DFT results

Compound; Space group; System; Theory; Remark; Result; experimental value
LaIn2BiTe4; P2/m; under biaxial strain of +2.4% in the (001) plane; BEEF-vdW; doubtful: the gap is so narrow that the bands may be crossed or inverted; theoretical minimum direct energy gap 0.747 eV; -
ZnTe; P6422; -; r²SCANh; -; theoretical minimum direct energy gap 1.557 eV; ZnTe (F-43m): band gap 2.26 eV (bulk)
ordered Mg0.4Cd0.6Se; R-3m; +5.4% [1-100]/[11-20] shear strain; DFT (r2SCAN); -; theoretical minimum direct energy gap 1.057 eV; -
LiK2BiCl6; R3; -; hybrid DFT (HSE06); -; theoretical minimum direct energy gap 4.909 eV; -
SrCaAuSb; F-43m; -; WC; -; theoretical minimum direct energy gap 0.445 eV; -
wurtzite GaN; P63mc; -; vdW-DF3-opt2; -; theoretical minimum direct energy gap 1.760 eV; band gap 3.5 eV (bulk)
Zn5S2SeTe2; R3m; -; rMS-RPBEl; -; theoretical minimum direct energy gap 0.655 eV; -
Ta2O5; Pmmn; +3% strain along [010], no Poisson relaxation; GW (G0W0 from r²SCAN); -; theoretical minimum direct energy gap 4.267 eV; unstrained Ta2O5 (Amm2): band gap 4.0 eV (powder, diffuse reflectance)
Cs4BaSr3Bi4; I-42m; under biaxial strain of -1.6% in the (001) plane; DFT (PBEsol); -; theoretical minimum direct energy gap 0.689 eV; -
CsYSe2; R-3m; at the lattice parameters of CsLaSe2; vdW-DF-C09; -; theoretical minimum direct energy gap 2.481 eV; -
BaHgSe2; Amm2; +1% strain applied along the [100] axis; DFT (PBEsol); -; theoretical minimum direct energy gap 1.208 eV; unstrained BaHgSe2 (Pmc21): band gap 1.56 eV (optical diffuse reflectance spectroscopy)
Cd2HgZnSe4; Cm; under biaxial strain of +1.6% in the (001) plane; hybrid DFT (HSE06); -; "theoretical minimum direct energy gap 1.031 eV; strain energy 2.881 meV/atom; half-trace of the in-plane stress tensor (compression negative) 1.042 GPa"; -